DFT results

When hexagonal palladium indium arsenide Pd3InAs3 in #194 is calculated with r²SCAN+rVV10, the density is 8.30 g/cm^3, the E_hull (compound itself excluded from the hull) is 242 meV/atom, the E_coh is 3.80 eV per atom and the total DOS at the Fermi energy is 0.44 per eV per atom. When the (13-3) surface of K5Ti6Te12 in C2/m is calculated with r²SCAN+rVV10, the workfunction is 3.72 eV. We ran r2SCAN on the (111) surface of Ru2P in Fm-3m and found that its workfunction is 4.69 eV. We ran r²SCAN+rVV10 on SnMoSe5 in P3m1 and found that its density is 6.15 g/cm^3, its E_hull (compound itself excluded from the hull) is 292 meV/atom, its E_coh is 3.50 eV per atom and its total DOS at the Fermi energy is 0.34 per eV per atom. When the (20-21) surface of HfNbMn3Zn in P63mc is calculated with r2SCAN, the E_surf is 2.17 J m⁻². When orthorhombic iron indium oxide FeInO3 in #62 is calculated with r2SCAN, the modulus of elasticity in shear is 79 GPa and the E is 209 GPa. We ran r²SCAN+U on triclinic barium nickel titanium oxide BaNiTiO4 in #1 and found that its enthalpy of formation is -2.75 eV per atom. Measurements on CoO(OH) (R-3m) find a density of 4.72 g/cm³. When CoO(OH) in Pmn21 is calculated with r²SCAN+rVV10, the density is 5.65 g/cm^3, the E_hull (compound itself excluded from the hull) is 12 meV/atom and the E_coh is 4.54 eV per atom. We ran r²SCAN+rVV10 on NbSe in Pnma and found that its mean atomic volume is 21.6 Å³ per atom. We ran r2SCAN on In2NbO5 in Pnma (remark: the magnetic order is undecided) and found that its net magnetization is 0.07 μB per atom. When monoclinic copper titanium tantalum oxide CuTiTaO5 in #4 is calculated with r2SCAN, the theoretical band-gap energy is 1.57 eV. When orthorhombic strontium cobalt manganese nitride SrCoMnN2 in #63 is calculated with r2SCAN, the mean atomic volume is 13.1 Å³ per atom. When trigonal cesium zirconium titanium fluoride Cs5ZrTiF13 in #156 is calculated with HSE06, the theoretical smallest direct gap is 4.71 eV. When the (112) facet of chalcopyrite-type copper iron selenide is calculated with r2SCAN (remark: may be polar), the E_surf is 0.53 J m⁻². When monoclinic Ta4AlK3Si2O17 in #12 is calculated with r2SCAN, the bulk elastic modulus is 220 GPa. Experiment gives BeO (P63mc) a formation enthalpy of -143.1 kcal/mol (298 K). We ran r2SCAN on cubic beryllium oxide in #205 and found that its enthalpy of formation is -2.60 eV per atom. When trigonal SnBi2Sb2Se4 in #164 (start: HSE06) is calculated with G0W0@HSE06 with spin-orbit coupling, the G₀W₀ margin of the topological class is 0.67 eV, the E_inv (G0W0, negative for inverted bands) is -0.82 eV and the lasting inversion energy from one-shot GW is -0.67 eV. When tetragonal Sc2Mn2Ba3Si2O5 in #139 is calculated with r2SCAN, the modulus of elasticity in shear is 47 GPa and the E is 118 GPa. We ran r2SCAN on hexagonal intermetallic Zr2Ta2Mn3 in #191 and found that its density is 9.73 g/cm^3, its E_hull (compound itself excluded from the hull) is 23 meV/atom, its E_coh is 5.37 eV per atom and its total DOS at the Fermi energy is 0.64 per eV per atom. When tetragonal PBrCl4 in #129 is calculated with r²SCAN+rVV10, harmonic, the lowest Γ-point optical phonon frequency (r2SCAN, negative if imaginary) is 34 1/cm, the highest q = 0 phonon frequency from the analytic part of the r2SCAN dynamical matrix is 605 1/cm, the minimum r2SCAN phonon frequency at cell-doubling zone-boundary points (negative if imaginary) is 20 1/cm, the largest imaginary phonon frequency (r2SCAN, given as negative, 0 if none) is 0 1/cm, the highest r2SCAN phonon frequency is 633 1/cm and the average phonon frequency ⟨ω⟩ calculated with r2SCAN is 217 1/cm. We ran r²SCAN+U on rhombohedral copper gallium chromium oxide Cu7GaCr6O14 in #148 and found that its modulus of elasticity in shear is 59 GPa and its E is 158 GPa. When monoclinic Sc2SrSiO6 in #14 is calculated with r2SCAN, the enthalpy of formation is -3.52 eV per atom. When HgIn2S4 (Fd-3m) is measured, the volume is 22.57 Å³/atom (diffraction). We ran r²SCAN+rVV10 on cubic mercury indium sulfide in #227 and found that its mean atomic volume is 23.1 Å³ per atom. When monoclinic Mn2Li2GeO5 in #8 is calculated with r2SCAN, the net magnetization is 0.00 μB per atom. When hexagonal copper iron indium oxide Cu5FeIn6O13 in #187 is calculated with r²SCAN+U, the maximum local moment m_max is 3.82 Bohr magnetons, the μ0M is 0.00 T and the energy change from FM to the most stable non-FM ordering is -201 meV per magnetic atom. When the (210) facet of cubic intermetallic MnZn2 in #227 is calculated with r2SCAN, the E_surf is 1.43 J m⁻². When monoclinic gallium tin antimonide GaSn3Sb in #12 is calculated with r²SCAN+rVV10, the mean atomic volume is 32.3 Å³ per atom. When triclinic magnesium tantalum oxide Mg2TaO4 in #1 is calculated with r2SCAN, the mean atomic volume is 11.3 Å³ per atom. We ran r²SCAN+U+rVV10 on monoclinic bismuth nickel oxide BiNi3O6 in #7 (remark: the magnetic order is undecided) and found that its net magnetization is 0.10 μB per atom. We ran r²SCAN+U+rVV10 on BiTi2O5 in Pbam and found that its net magnetization is 0.00 μB per atom. We ran r2SCAN on orthorhombic intermetallic ScCo2Pt in #69 and found that its theoretical band-gap energy is 0.00 eV. We ran r²SCAN+rVV10 on triclinic WAsO4 in #1 and found that its mean atomic volume is 15.2 Å³ per atom.